Calculated properties

GFN1-xTB (tight binding) predicts that GeSi3 in #31 ((010) biaxial strain, ε = +3%) (remark: without LO-TO splitting) has a highest optical phonon frequency at Γ of 404 1/cm. As measured, Si0.75Ge0.25 (diamond-type random alloy, Fd-3m) has a highest zone-centre phonon of 502 cm⁻¹ (film, 300 K, Raman scattering).
PBE predicts that HgMgSeTe in R3m (remark: doubtful; without LO-TO splitting) has a highest optical phonon frequency at Γ of 223 1/cm.
TPSS predicts that MnTiO2Br2 in #25 has a maximum local spin moment of 4.382 μB.
revPBE predicts that VNbC2 in #187 ((0001) biaxial strain, ε = -1%) has an average DOS within approximately ±0.2 eV of the Fermi level of 0.572 states/eV per atom, an average Fermi velocity of 3.643 10⁵ m/s, an E_strained − E_unstrained of 3.170 meV/atom and a direction-averaged in-plane stress σip (positive for tension) of -4.725 GPa.
PBE predicts that Sc2O2Se in #119 has an E_form of -2.79 eV atom⁻¹.
PBE predicts that Ta2NbCN2 in #38 has an a of 2.929 angstrom, a length of lattice vector b of 9.226 angstrom, a unit-cell parameter c of 5.227 angstrom, a ρ of 11.63 g/cc and a mean nearest-neighbour distance of 2.105 angstrom.
PBE+D3(BJ) predicts that W2S3Te in #44 ((010) biaxial strain, ε = +1.2%) has a conduction-band effective mass of 0.42 m_e.
r2SCAN predicts that Ba3HfZr2O9 in #65 (remark: doubtful: it includes the strain energy of another functional's geometry) has an E_form of -3.68 eV atom⁻¹.
SCAN predicts that a sheet of MoSe2 has an electron affinity of 3.98 eV.
optB88-vdW predicts that Cs2AuInBr6 in P4/mmm has an average DOS within approximately ±0.2 eV of the Fermi level of 0.104 states/eV per atom.
PBE gives Hf2Au in I4/mmm an average DOS within approximately ±0.2 eV of the Fermi level of 0.363 states/eV per atom and an average Fermi velocity of 4.848 10⁵ m/s.
LDA gives HfSi2 in #225 a volume per atom of 19.4 Å³ per atom. In the lab, HfSi2 (Cmcm) shows a volume of 16.23 Å³/atom (diffraction).
vdW-DF-cx gives WReO6 in #123 (pressure: 9 GPa) a volume per atom of 13.1 Å³ per atom.
RPBE gives a sheet of PbSnS2 a conduction-band effective mass of 0.20 m_e.
PBE+U predicts that SrFe2Nb2O9 in Aea2 has a maximum local spin moment of 4.210 μB.
GW (G0W0 from PBE) gives cubic K2SiF6 in Fm-3m a calculated direct band gap of 11.81 eV. Experiment gives it an optical gap of 9.6 eV (powder, 7.3 K, exciton peak in synchrotron VUV luminescence excitation spectrum).
PET-OMAD-S (machine-learned potential) predicts that Cu2TaNbS6 in #26 (remark: without LO-TO splitting) has a highest optical phonon frequency at Γ of 412 1/cm.
rVV10 predicts that GeBi2Te4 in R-3m (-3% biaxial strain in the (0001) plane, other dimensions held) has a mean nearest-neighbour distance of 3.045 angstrom, a shortest Te–neighbor distance in the first coordination shell of 3.007 angstrom and a distance from tellurium to the furthest atom in its first coordination sphere of 3.273 angstrom.
BLYP predicts that a sheet of Sb2S3 (uniaxial strain εxx = -0.8%, x ∥ shortest lattice vector) has a VBM depth below vacuum of 5.69 eV.
PBEsol predicts that PtCu in #194 (cell parameters taken from CoCu) has an average DOS within approximately ±0.2 eV of the Fermi level of 0.323 states/eV per atom and an average Fermi velocity of 9.431 10⁵ m/s.
WC predicts that TaMo2CN2 in #38 has an average DOS within approximately ±0.2 eV of the Fermi level of 0.370 states/eV per atom.
PBE predicts that TaNbCo4 in #216 (FM) has a calculated band gap Eg of 0.00 eV.
PET-OMat-S+D3(BJ) (machine-learned potential) gives TiPtSi in #216 an E_form of -0.94 eV atom⁻¹.
PBEsol gives VO2 in Fm-3m a net magnetic moment μ of 0.33 Bohr magnetons per atom.
LDA predicts that V4CN3 in #47 (remark: doubtful: it includes the strain energy of another functional's geometry) has an E_form of -1.24 eV atom⁻¹.
PET-MAD-S 1.6 (machine-learned potential) predicts that SrTiO3 in #99 has a volume per atom of 11.9 Å³ per atom. Experimentally, SrTiO3 (Pm-3m) has a volume of 11.91 Å³/atom (diffraction).
PBE predicts that a sheet of Bi5SbS9 (biaxially strained in plane by +2%) has a VBM depth below vacuum of 6.24 eV.
PBEsol gives Cu2InGaTe4 in #82 a volume per atom of 28.1 Å³ per atom.
PBEsol gives Na5InGe2 in #11 ([100] axis strained uniaxially by +1.6%) an E_strained − E_unstrained of 0.406 meV/atom and a σ (uniaxial, tension positive) of 0.329 GPa.
PBEsol gives K2WO4 in #12 a direction-averaged hole mass mh (harmonic mean) of 3.044 m_e.
PBE+D3(BJ) gives WMoS3Se in #156 a volume per atom of 17.9 Å³ per atom.
GFN1-xTB (tight binding) predicts that CuAu-ordered Ga2PAs in #115 has a volume per atom of 23.2 Å³ per atom.